DFT results

PBEsol gives the lead magnesium tin sulfide Pb3Mg2Sn3S8 in No. 8 a formation energy of -0.70 eV per atom. WC gives potassium tetrachloroaurate in No. 15 (remark: doubtful: it includes the strain energy of another functional's geometry) a formation energy of -0.94 eV per atom. Experimentally, KAuCl4 (P21/c) has a formation enthalpy of -609 kJ/mol (isoperibol solution calorimetry).